Calculated properties

We ran rVV10 on Ta2AuMg in P4/mmm (on the lattice of Ta2AuAl) and found that its computed bandgap energy is 0.00 eV.
When Li2InBiTe4 in P2/m is calculated with HISS+SOC, the computed lowest direct band-gap energy E_dir is 0.683 eV.
We ran r2SCAN+SOC on Hf6ScInN2 in Amm2 (remark: doubtful: it includes the strain energy of another functional's geometry) and found that its heat of formation is -0.85 eV/atom.
We ran DFT-r2SCAN on cubic GaZnHf2 in No. 225 and found that its density ρ is 11.43 g/cm3, its mean nearest-neighbour distance is 2.853 Å, its unit-cell parameter a is 6.589 Å and its average distance from the Zn site to its 8 nearest neighbors is 2.853 Å.
When hexagonal GaZr4GeC2 in No. 187 (constrained to the Zr4GaSnC2 lattice) is calculated with DFT-HSE06, the computed bandgap energy is 0.00 eV.
When trigonal Al2LaScSi2 in No. 164 is calculated with PET-OMAD-S (machine-learned potential), the cell volume per atom is 19.8 Å³ per atom.
We ran rVV10 on triclinic Tl2Au2I3Br5 in No. 1 ((001) in-plane biaxial strain of +1.5%) (remark: without LO-TO splitting) and found that its top zone-centre optical mode is 216 cm^-1.
When rhombohedral Ga4InPAs4 in No. 160 ((0001) in-plane biaxial strain of +0.75%) is calculated with DFT-HSE06, the unit-cell parameter a is 4.075 Å, the unit-cell parameter c is 49.57 Å, the density ρ is 5.063 g/cm3, the mean nearest-neighbour distance is 2.454 Å, the shortest P nearest-neighbour distance is 2.372 Å and the d_max from P to its first coordination shell is 2.459 Å.
When rhombohedral HfMnF6 in No. 148 is calculated with DFT-r2SCAN (remark: doubtful), the orientationally averaged effective hole mass (harmonic average) is 1.912 mₑ.
When monoclinic AlCuCsF6 in No. 5 is calculated with DFT-r2SCAN, the highest spin moment of any atom is 0.793 μ_B.
We ran DFT-HSE06 on monoclinic Ni3CoFe2 in No. 10 (remark: doubtful: the cell isn't fully relaxed) and found that its magnetization M is 1.75 μB/atom.
When orthorhombic B3N2P in No. 21 is calculated with AFQMC, the E_coh per atom is 5.769 eV/atom.
We ran HSEsol on trigonal MoHfS3Te in No. 156 ((0001) in-plane biaxial strain of +0.8%) and found that its computed bandgap energy is 0.00 eV.
When tetragonal Ag2Cs3Cl2Br3 in No. 139 is calculated with rMS-RPBEl, the orientationally averaged effective hole mass (harmonic average) is 1.618 mₑ.
We ran SG4 on rhombohedral Ga3ScZn2O8 in No. 166 and found that its computed bandgap energy is 2.52 eV.
We ran DFT-r2SCAN on hexagonal In2Ni4ScLa in No. 187 and found that its phonon-limited basal-plane resistivity at 300 K is 21.39 μΩ cm, its phonon-limited resistivity along the c axis at 300 K is 50.16 μΩ cm, its λe-ph is 0.372 and its average distance an electron travels between collisions at 300 K is 5.492 nm.
When hexagonal Zr4SbC2As in No. 187 is calculated with DFT-r2SCAN, the density ρ is 7.047 g/cm3, the mean nearest-neighbour distance is 2.484 Å, the unit-cell parameter a is 3.462 Å, the unit-cell parameter c is 13.29 Å and the average distance from the Sb site to its 12 nearest neighbors is 3.246 Å.
We ran PET-MAD-S 1.6 (machine-learned potential) on rhombohedral Cd3Mg2SSe4 in No. 160 ((0001) in-plane biaxial strain of -0.75%) and found that its cell volume per atom is 26.8 Å³ per atom.
We ran r2SCAN+SOC on monoclinic Sn2Si3C3 in No. 6 and found that its density of electronic states g(E) within roughly 0.2 eV on either side of the Fermi level is 0.175 states/eV per atom.
We ran DFT-PBEsol on tetragonal MoHf4 in No. 87 and found that its heat of formation is -0.02 eV/atom.
When rhombohedral BiKSSe in No. 160 is calculated with r2SCAN+D3(BJ), the cell volume per atom is 28.2 Å³ per atom.
When tetragonal Ag2MgSiS4 in No. 121 (4 GPa) is calculated with r2SCAN+D3(BJ), the lowest optical-branch frequency at the BZ center (negative for an imaginary mode) is 37.61 cm^-1, the relative permittivity εr (electronic contribution, averaged over directions) is 5.428, the isotropically averaged refractive index n(λ → ∞) is 2.330 and the signed birefringence (nε − nω) is 0.159.
When monoclinic SnSrBaTe3 in No. 12 is calculated with DFT-HSE06 (remark: doubtful: it includes the strain energy of another functional's geometry), the E_mix (ref. Ba2SnTe3 and Sr2SnTe3, both P-3m1) is 1.763 meV/atom.
We ran DFT-r2SCAN on monoclinic Cu3TlO2 in No. 3 and found that its density ρ is 7.342 g/cm3, its mean nearest-neighbour distance is 1.947 Å, its unit-cell parameter a is 4.393 Å, its unit-cell parameter b is 4.332 Å, its unit-cell parameter c is 10.32 Å and its interaxial angle β in the conventional cell is 100.6 °.
In the lab, MnCuAs (tetragonal Cu2Sb type, P4/nmm) shows an ordered moment of 3.6 μB (film, for Mn, 300 K, neutron diffraction). We ran BLYP on tetragonal MnCuAs in No. 129 (-3% biaxial strain in (001), no Poisson relaxation) (remark: not the ground state) and found that its density of electronic states g(E) within roughly 0.2 eV on either side of the Fermi level is 0.709 states/eV per atom, its degree of spin polarisation around EF is -17.38 % and its highest spin moment of any atom is 2.186 μ_B.
When trigonal WPtCaO6 in No. 149 (constrained to the SrPtWO6 lattice) is calculated with r2SCAN0+SOC, the computed lowest direct band-gap energy E_dir is 4.262 eV.
When orthorhombic Ga2W in No. 63 is calculated with DFT-r2SCAN, the cell volume per atom is 15.1 Å³ per atom.
We ran PET-MAD-S 1.6+D3(BJ) (machine-learned potential) on CaI2 in R-3m and found that its cell volume per atom is 40.1 Å³ per atom.
We ran HISS on orthorhombic InMgZr2 in No. 47 and found that its lowest optical-branch frequency at the BZ center (negative for an imaginary mode) is 120.1 cm^-1.
When RuPtAgAl in F-43m is calculated with DFT-PBEsol, the density of electronic states g(E) within roughly 0.2 eV on either side of the Fermi level is 0.948 states/eV per atom, the mean carrier speed at the Fermi energy is 3.284 10⁵ m/s, the shear modulus (VRH average) is 55.72 GPa, the Hill Young's modulus EH is 153.4 GPa, the single-crystal elastic constant C11 is 240.2 GPa and the single-crystal elastic constant C12 is 189.6 GPa.
We ran DFT-PBEsol on trigonal Sn2BO3Br in No. 150 and found that its computed lowest direct band-gap energy E_dir is 2.652 eV.
We ran DFT-PBEsol on rhombohedral In4BSb5 in No. 160 and found that its density of electronic states g(E) within roughly 0.2 eV on either side of the Fermi level is 0.103 states/eV per atom.